Computed values

MgCd2Se3 in Cc was studied in r2SCAN+rVV10, where its bulk modulus equals 53 GPa.
MgHfCu4 in F-43m was studied in r2SCAN, where its shear modulus equals 66 GPa and its Young's modulus equals 170 GPa.
Zn26BeO27 in F-43m was studied in HSE06, where its density equals 5.63 g/cm³ and its energy above competing phases equals 25 meV/atom.
BaMg2Ga2N4 in P4/m was studied in r2SCAN, where its volume equals 13.4 Å³/atom.
Interstitial Al in Ni4GeSi3 in P21/m was studied in r2SCAN (remark: with one Ni atom pushed out of its site, with the framework broken), where its binding energy of one added Al atom equals -1.65 eV.
Within r2SCAN, Hf4PdAu in P4/mmm is found to have a shear modulus of 57 GPa and a Young's modulus of 150 GPa.
NaCaVO4 in Cmcm was studied in r2SCAN, where its density equals 3.05 g/cm³, its energy above competing phases equals 13 meV/atom and its cohesive energy equals 5.59 eV/atom.
Within r2SCAN, the (10-3) surface of Co4Rh in P21/m is found to have a surface energy of 2.22 J/m2.
Within r2SCAN, beta-NaVO3 in Pnma is found to have a volume of 13.6 Å³/atom. Experiment gives it a volume of 13.85 Å³/atom (diffraction).
Hf2ON2 in P1 was studied in HSE06, where its computed band gap equals 3.08 eV.
Within r2SCAN, the (103) surface of Sc2PdCu in P4/mmm is found to have a work function of 3.58 eV.
Ba4Mo3O10 in P2_1 was studied in HSE06, where its largest atomic moment equals 1.31 μB and its magnetisation equals 0.00 T.